formula  symmetry  functional  remark  result  experiment
B2 Ni3 U1  P6/mmm  r2SCAN  the magnetic order is undecided  maximum magnetic moment on an individual atom 2.14 μB; magnetic polarization J 0.53 T; abs((N_↑ − N_↓)/(N_↑ + N_↓)) at EF 25 %; energy of the lowest non-ferromagnetic order relative to the ferromagnetic state 21 meV per magnetic atom  -
N5 Nb1 U4  I4/m  r2SCAN  -  maximum magnetic moment on an individual atom 1.31 μB; magnetic polarization J 0.54 T; abs((N_↑ − N_↓)/(N_↑ + N_↓)) at EF 51 %; energy of the lowest non-ferromagnetic order relative to the ferromagnetic state 24 meV per magnetic atom  -
Al1 Cd1 Gd1 O6 Ti1  Pc  r2SCANh  -  maximum magnetic moment on an individual atom 6.88 μB; magnetic polarization J 0.77 T; energy of the lowest non-ferromagnetic order relative to the ferromagnetic state 0.0 meV per magnetic atom  -
Cr5 O8  P-1  r2SCAN+U  -  maximum magnetic moment on an individual atom 2.31 μB; magnetic polarization J 0.00 T; abs((N_↑ − N_↓)/(N_↑ + N_↓)) at EF 0.0 %; energy of the lowest non-ferromagnetic order relative to the ferromagnetic state -11 meV per magnetic atom  -
Ge4 Ir4 U3  P-4m2  r2SCAN  -  maximum magnetic moment on an individual atom 2.42 μB; magnetic polarization J 0.12 T; abs((N_↑ − N_↓)/(N_↑ + N_↓)) at EF 10 %; energy of the lowest non-ferromagnetic order relative to the ferromagnetic state -63 meV per magnetic atom  -
Ag1 Cl6 Cs2 W1  Fm-3m  r2SCAN+rVV10  -  maximum magnetic moment on an individual atom 1.80 μB; magnetic polarization J 0.00 T; energy of the lowest non-ferromagnetic order relative to the ferromagnetic state -5 meV per magnetic atom  -
Cu1 O1  P6222  r2SCAN+rVV10  -  maximum magnetic moment on an individual atom 0.52 μB; magnetic polarization J 0.00 T; energy of the lowest non-ferromagnetic order relative to the ferromagnetic state -77 meV per magnetic atom  Cu1 O1 (phase not stated): ordered moment = 0.68 μB (for Cu, very low temperature)
LuNiO3 perovskite  P21/c  HSE06  -  maximum magnetic moment on an individual atom 1.63 μB; magnetic polarization J 0.23 T; energy of the lowest non-ferromagnetic order relative to the ferromagnetic state 2 meV per magnetic atom  ordered moment = 0.7 μB (monoclinic P21/n, for Ni, smaller-moment Ni site, charge-ordered)
F5 Mn1 Rb2  P4/mmm  PBE  -  maximum magnetic moment on an individual atom 3.15 μB; magnetic polarization J 0.00 T; energy of the lowest non-ferromagnetic order relative to the ferromagnetic state -75 meV per magnetic atom  ordered moment = 3.3 μB (for Mn, give or take 0.1, by neutron diffraction, on a powder)
BaY2CoO5  Immm  r2SCAN+U  -  maximum magnetic moment on an individual atom 2.45 μB; magnetic polarization J 0.00 T; energy of the lowest non-ferromagnetic order relative to the ferromagnetic state -58 meV per magnetic atom  -
Ag1 Cl6 Rb2 Ru1  C2/m  r2SCAN+rVV10  -  maximum magnetic moment on an individual atom 0.72 μB; magnetic polarization J 0.00 T; energy of the lowest non-ferromagnetic order relative to the ferromagnetic state -2 meV per magnetic atom  -
NaAgCrF6  C2/c  r2SCAN+U  -  maximum magnetic moment on an individual atom 2.14 μB; magnetic polarization J 0.20 T; abs((N_↑ − N_↓)/(N_↑ + N_↓)) at EF 100 %; energy of the lowest non-ferromagnetic order relative to the ferromagnetic state 21.6 meV per magnetic atom  -
Co2 F6 Li1  C2/c  r2SCAN+U  -  maximum magnetic moment on an individual atom 3.13 μB; magnetic polarization J 0.12 T; energy of the lowest non-ferromagnetic order relative to the ferromagnetic state -50 meV per magnetic atom  -
Co1 Cu1 F6 Rb2  Cmmm  r2SCAN+U  -  maximum magnetic moment on an individual atom 2.60 μB; magnetic polarization J 0.00 T; energy of the lowest non-ferromagnetic order relative to the ferromagnetic state -17 meV per magnetic atom  -
Ge2 Li1 Mn1 O6  C2/c  r2SCAN+U  -  maximum magnetic moment on an individual atom 3.34 μB; magnetic polarization J 0.43 T; energy of the lowest non-ferromagnetic order relative to the ferromagnetic state 1 meV per magnetic atom  -
thiospinel CoRh2S4  -  r2SCAN  -  maximum magnetic moment on an individual atom 2.11 μB; magnetic polarization J 0.00 T; energy of the lowest non-ferromagnetic order relative to the ferromagnetic state -101.4 meV per magnetic atom  -
Co1 Na2 O1 Te1  Ima2  r2SCAN  -  maximum magnetic moment on an individual atom 2.24 μB; magnetic polarization J 0.00 T; energy of the lowest non-ferromagnetic order relative to the ferromagnetic state -79 meV per magnetic atom  -
Co1 In7 Ni14  Amm2  PBEsol  the magnetic order is undecided  maximum magnetic moment on an individual atom 1.32 μB; magnetic polarization J 0.00 T; abs((N_↑ − N_↓)/(N_↑ + N_↓)) at EF 0.0 %; energy of the lowest non-ferromagnetic order relative to the ferromagnetic state -1 meV per magnetic atom  -
U3O8  P-62m  r2SCAN+rVV10  -  maximum magnetic moment on an individual atom 0.61 μB; magnetic polarization J 0.00 T; abs((N_↑ − N_↓)/(N_↑ + N_↓)) at EF 0.0 %; energy of the lowest non-ferromagnetic order relative to the ferromagnetic state -4 meV per magnetic atom  -
Co5 Li4 O10  C2/m  r2SCAN  the magnetic order is undecided  maximum magnetic moment on an individual atom 0.33 μB; magnetic polarization J 0.07 T; abs((N_↑ − N_↓)/(N_↑ + N_↓)) at EF 98 %; energy of the lowest non-ferromagnetic order relative to the ferromagnetic state 1 meV per magnetic atom  -
Co1 Fe1 Si2 W2  Ama2  r2SCAN  -  maximum magnetic moment on an individual atom 2.06 μB; magnetic polarization J 0.00 T; abs((N_↑ − N_↓)/(N_↑ + N_↓)) at EF 0.0 %; energy of the lowest non-ferromagnetic order relative to the ferromagnetic state -12 meV per magnetic atom  -
Gd1 Ir3  R-3m  r2SCAN  -  maximum magnetic moment on an individual atom 7.06 μB; magnetic polarization J 1.14 T; abs((N_↑ − N_↓)/(N_↑ + N_↓)) at EF 4 %; energy of the lowest non-ferromagnetic order relative to the ferromagnetic state 6 meV per magnetic atom  -
O2 V1  P4/nmm  r2SCAN  -  maximum magnetic moment on an individual atom 0.66 μB; magnetic polarization J 0.00 T; energy of the lowest non-ferromagnetic order relative to the ferromagnetic state -43.1 meV per magnetic atom  -
Fe3GeO6  P1  r2SCAN+U  -  maximum magnetic moment on an individual atom 3.90 μB; magnetic polarization J 0.46 T; energy of the lowest non-ferromagnetic order relative to the ferromagnetic state -116 meV per magnetic atom  -
Fe3 Li8 N6  Ibam  r2SCAN  -  maximum magnetic moment on an individual atom 2.97 μB; magnetic polarization J 0.00 T; energy of the lowest non-ferromagnetic order relative to the ferromagnetic state -545 meV per magnetic atom  -
O2 U1  Pnma  r2SCAN+U  -  maximum magnetic moment on an individual atom 1.68 μB; magnetic polarization J 0.00 T; energy of the lowest non-ferromagnetic order relative to the ferromagnetic state -5 meV per magnetic atom  O2 U1 (phase not stated): ordered moment = 1.78 μB (for U, antiferromagnetic state, from form-factor fit, neutron diffraction)
Ca11 N8  P-1  r2SCAN  -  maximum magnetic moment on an individual atom 0.53 μB; magnetic polarization J 0.00 T  -
Cd1 F4 V1  P21/c  r2SCAN  the magnetic order is undecided  maximum magnetic moment on an individual atom 2.24 μB; magnetic polarization J 0.47 T; abs((N_↑ − N_↓)/(N_↑ + N_↓)) at EF 67 %; energy of the lowest non-ferromagnetic order relative to the ferromagnetic state 0.0 meV per magnetic atom  -
Bi2 Co1 Mn1 O6  P21/c  r2SCAN  -  maximum magnetic moment on an individual atom 2.63 μB; magnetic polarization J 0.60 T; energy of the lowest non-ferromagnetic order relative to the ferromagnetic state 3 meV per magnetic atom  -
Ca1 Cr1 N2  R-3m  r2SCAN+rVV10  the magnetic order is undecided  maximum magnetic moment on an individual atom 2.04 μB; magnetic polarization J 0.54 T; abs((N_↑ − N_↓)/(N_↑ + N_↓)) at EF 100 %; energy of the lowest non-ferromagnetic order relative to the ferromagnetic state 2 meV per magnetic atom  -
As2 Ge1 Li3 Mn3  P-62m  r2SCAN  -  maximum magnetic moment on an individual atom 3.83 μB; magnetic polarization J 0.00 T; abs((N_↑ − N_↓)/(N_↑ + N_↓)) at EF 0.0 %; energy of the lowest non-ferromagnetic order relative to the ferromagnetic state -143 meV per magnetic atom  -
KLiMnS2  I-4m2  r2SCAN  -  maximum magnetic moment on an individual atom 4.05 μB; magnetic polarization J 0.00 T; energy of the lowest non-ferromagnetic order relative to the ferromagnetic state -150 meV per magnetic atom  -